| Formula | Space group | System | measured | Functional | Workfunction [eV] |
|---|---|---|---|---|---|
| HfFeGe | P-62m | (10-10) face, 11.2 Å film | - | PBEsol | 4.05 |
| WSiC2 | P3m1 | (11-20) surface, 4.6 Å film | - | PBE | 4.45 |
| hexagonal close-packed Rh | - | (10-11) face, 6.2 Å film | Rh (Fm-3m): work function 4.98 eV (thermionic emission) | PBEsol | 5.19 |
| fluorite-type CoSi2 | Fm-3m | (111) surface, 9.3 Å film | CoSi2 (Fm-3m): work function 4.4 eV (approximate mid-value of reported values) | PBEsol | 5.14 |
| HfTiMo2Si4 | C2/m | (100) face, 18.8 Å film | - | r2SCAN | 3.90 |
| Zr2NbN3 | P-3m1 | (10-10) face, 8.3 Å film | - | PBE | 3.16 |
| Sc2VN3 | - | (10-10) film, about 8 Å thick ({211} on the underlying cubic axes), with Lu for the outermost Sc | - | PBE | 3.35 |
| NbPSe | Immm | (100) face, 8.6 Å film | - | rev-vdW-DF2 | 5.04 |
| ordered Sb2Se1.5Te1.5 | C2/m | (010) face, 6.2 Å film | - | revPBE | 4.79 |
| NbC | P63/mmc | (10-10) face, 5.4 Å film | NbC (Fm-3m): work function 4.02 eV (298 K) | PBE | 3.75 |
| Nb2W3 | C2/m | (110) face, 4.3 Å film | - | AM05 | 3.87 |
| 2H-TaS2 | - | sheet, 1 layer | TaS2 (P63/mmc): work function 5.6 eV | PBE+D3(BJ) | 5.91 |